DFT results

wurtzite-stannite MgCu2SiS4, +0.5% biaxial strain in the (001) plane
functional: r²SCAN
electron effective mass: 0.28 m0

WCo2 (Fd-3m)
functional: PET-OMat-S (machine-learned potential)
longitudinal sound speed in the polycrystalline material: 5.307 km s⁻¹
transverse sound velocity vt of the polycrystalline aggregate: 2.933 km s⁻¹
Debye temperature from elastic constants: 425.0 K

ZrTi2Si2 (P4/mbm)
functional: r²SCAN+rVV10
computed VBM–CBM gap: 0.00 eV

SiP2O6F2 (P-3), -1.5% biaxial strain in the (0001) plane
functional: HSE06+D3
electron effective mass: 0.55 m0

ordered Cd0.6Zn0.4S0.2Te0.8 (Cm)
functional: OFR2
computed VBM–CBM gap: 0.86 eV

Fe6Co (R-3m)
functional: HSE
remark: doubtful: it includes the strain energy of another functional's geometry
ΔEf: -0.04 eV atom⁻¹

Ga4P3Bi (I-42m)
functional: GGA-PBEsol
ΔEf: -0.23 eV atom⁻¹

K2NbCl2Br4 (C2/m), at 1 GPa
functional: MS-B86bl
electronic DOS in a window of about ±0.2 eV centered on the Fermi energy: 0.977 states/eV per atom

gamma-InSe (R3m), -1.2% biaxial strain in the (10-10) plane
functional: HSE06+D3
computed VBM–CBM gap: 1.19 eV
measured: unstrained InSe (R3m): band gap 1.35 eV (at an unstated temperature, from exciton peaks in transmission)

ZrPtSn2S8 (C2/m)
functional: TM
hole eff. mass (directional harmonic avg.): 0.960 m0

gamma-manganous sulfide, at 2 GPa
functional: GGA-PBEsol
remark: not the ground state
electronic DOS in a window of about ±0.2 eV centered on the Fermi energy: 0.608 states/eV per atom
⟨vF⟩: 2.135 10⁵ m/s
electron spin polarization in an energy window around EF: -42.80 %
maximum atom-resolved spin moment: 4.189 Bohr magnetons
magnetocrystalline anisotropy per atom (positive favours an easy axis over an easy plane): -0.011 meV atom⁻¹
Ku: -0.083 MJ/m³
measured: MnS (wurtzite, P63mc) at ambient pressure: ordered moment 5 μB (for Mn)

ordered In0.75Ga0.125Al0.125N (P3m1), +1.2% biaxial strain in the (0001) plane
functional: r²SCAN
unit-cell parameter a: 6.968 Å
unit-cell edge length c: 5.530 Å
density ρ: 6.410 g/cm³
mean NN distance: 2.017 Å
shortest N–neighbor distance in the first coordination shell: 1.885 Å
maximum distance from N to its first-shell neighbors: 2.193 Å

Ti2WPt3 (P3m1), at 9 GPa
functional: EAM (force field)
volume: 15.4 Å3/atom

HgGa6Al (P4/mmm), at 10 GPa
functional: r²SCAN
density ρ: 8.200 g/cm³
mean NN distance: 2.739 Å
mean distance between the mercury site and the 12 closest atoms: 2.920 Å

Al6AsSb5 (Pmm2)
functional: GGA-PBEsol
remark: doubtful
relative permittivity εr (electronic contribution, averaged over directions): 11.89
directionally averaged long-wavelength refractive index: 3.449

MnFeSe2 (P-4m2)
functional: rev-vdW-DF2
net magnetization: 0.74 μ_B/atom

Mg4ZrTaFe2Rh8 (I4/mmm)
functional: PET-OMat-S (machine-learned potential)
isotropic shear modulus μ (Hill approximation): 71.50 GPa
isotropic Young's modulus in the Voigt–Reuss–Hill (VRH) scheme: 186.8 GPa
elastic stiffness c11: 233.4 GPa
elastic stiffness c12: 121.5 GPa
elastic stiffness c13: 124.9 GPa
elastic stiffness c33: 237.6 GPa

RhNiCu3Al5 (P4mm), +2% biaxial strain in the (100) plane
functional: WC
electronic DOS in a window of about ±0.2 eV centered on the Fermi energy: 0.307 states/eV per atom

In2BSbAs2 (Imm2)
functional: DFT-LDA
electronic DOS in a window of about ±0.2 eV centered on the Fermi energy: 0.122 states/eV per atom

Cu2MnZrS4 (Fmm2)
functional: PBEsol+U
net magnetization: 0.00 μ_B/atom

ordered CsSrP0.5As0.5 (P4mm)
functional: GGA-PBEsol
hole eff. mass (directional harmonic avg.): 0.925 m0
isotropic shear modulus μ (Hill approximation): 8.62 GPa
isotropic Young's modulus in the Voigt–Reuss–Hill (VRH) scheme: 22.58 GPa
elastic stiffness c11: 37.89 GPa
elastic stiffness c12: 6.10 GPa

LaY3Hf4O14 (R-3m), -1% biaxial strain in the (0001) plane
functional: TPSSh
computed minimum direct energy gap: 4.616 eV

Ba2FePtO6 (Fm-3m)
functional: GGA-PBEsol
ΔEf: -1.77 eV atom⁻¹

SrAg6Si2 (P4/mmm), on the lattice of CaAg6Si2
functional: WC
computed VBM–CBM gap: 0.00 eV

Mo4Cu3Ni3 (P3m1)
functional: GGA-PBEsol
electronic DOS in a window of about ±0.2 eV centered on the Fermi energy: 0.859 states/eV per atom

alpha-cadmium diphosphide, at 4 GPa
functional: TASK
hole eff. mass (directional harmonic avg.): 0.530 m0

Pb3HfTi2O9 (Pm)
functional: revTPSS
computed VBM–CBM gap: 2.09 eV

GeFBr (C2/m)
functional: DD-PBE0
computed VBM–CBM gap: 4.14 eV

FeMnPtAu5 (Pmm2)
functional: GGA-PBEsol
B0: 171 GPa

Nb2Ni (Fmmm)
functional: rVV10
volume: 15.9 Å3/atom

Hf2Ni4ZnAl (P-3m1)
functional: GGA-PBEsol
electronic DOS in a window of about ±0.2 eV centered on the Fermi energy: 0.655 states/eV per atom
isotropic shear modulus μ (Hill approximation): 64.04 GPa
isotropic Young's modulus in the Voigt–Reuss–Hill (VRH) scheme: 170.6 GPa
elastic stiffness c11: 257.6 GPa
elastic stiffness c12: 135.3 GPa
elastic stiffness c13: 117.5 GPa

CaZrPb2O6 (F-43m), on the lattice of CaTiPb2O6
functional: HSE06+BSE
power reflection coefficient at 589 nm: 16.35 %
optical constant n at 589 nm: 2.358